Br|Si2|CH3 at −2% strain with 5×10¹² holes per cm² by LDA (charged gate) → ΔEg (Stark) 22 meV, VG -1.05 V, t_CET 1.47 nm
B2 TiPt (Pm-3m) by r²SCAN+rVV10 → volume per atom 15.6 Å³ per atom; vs measured: volume 16.26 Å³/atom (diffraction)